DFT results

linear response in r2SCAN gives YC (C2/m) an EPC constant λ of 0.51.

linear response in r2SCAN predicts that the yttrium scandium selenide YScSe<sub>2</sub> (R3m) has an EPC constant λ of 0.17.

linear response in r2SCAN predicts that TiVC2 (Pmmn) (spin-orbit: if heavy) has an EPC constant λ of 0.80.

linear response in r2SCAN predicts that the niobium ruthenium boride Nb<sub>2</sub>RuB<sub>2</sub> (P4/mnc) has an EPC constant λ of 0.60.

linear response in r2SCAN predicts that Ti<sub>3</sub>ON<sub>3</sub> (I-43m) has an EPC constant λ of 0.56.

When NbB2 (P6/mmm) is measured, the electron–phonon coupling constant is 0.36 (polycrystal, by McMillan's formula, McMillan formula from calorimetric Tc and Debye temperature). linear response in PBEsol gives the niobium boride NbB<sub>2</sub> (I4<sub>1</sub>/amd) an EPC constant λ of 0.62.

linear response in r2SCAN predicts that L12 ScAl<sub>3</sub> (spin-orbit: if heavy) has an EPC constant λ of 0.20.

linear response in r2SCAN gives Y2PaRu2 (C2/c) an EPC constant λ of 1.32.

linear response in r2SCAN gives V5Ga2C3 (R-3m) an EPC constant λ of 0.27.

linear response in r2SCAN predicts that the scandium aluminum boride Sc<sub>3</sub>AlB (Pm-3m) (spin-orbit: if heavy) has an EPC constant λ of 0.76.

linear response in r2SCAN gives the titanium molybdenum carbide Ti<sub>2</sub>Mo<sub>2</sub>C<sub>3</sub> (R-3m) an EPC constant λ of 0.64.

linear response in r2SCAN gives Ho<sub>4</sub>CSe<sub>3</sub> (Cmmm) an EPC constant λ of 0.37.

linear response in r2SCAN predicts that the yttrium scandium sulfide Y<sub>6</sub>ScS<sub>8</sub> (Fm-3m) has an EPC constant λ of 0.37.

linear response in r2SCAN gives ordered W<sub>0.25</sub>Mo<sub>0.75</sub>Re (Pmm2) an EPC constant λ of 1.46.

linear response in r2SCAN gives Nb2GaN (P63/mmc) (spin-orbit: if heavy) an EPC constant λ of 0.41.

linear response in r2SCAN gives CoRhSi4 (I41/amd) (spin-orbit: if heavy) an EPC constant λ of 0.59.